formula & space group & theory & remark & result & measured \\
\hline
trigonal In2S6Zn3 & P3m1 & rev-vdW-DF2 & - & volume 22 Å³/atom & volume = 22.29 Å³/atom (diffraction) \\
hexagonal AlC2Ti3 & P63/mmc & optB86b-vdW & the same as without the splitting, since it is a metal in optB86b-vdW & highest zone-center phonon frequency with LO-TO splitting 665 cm^-1 & - \\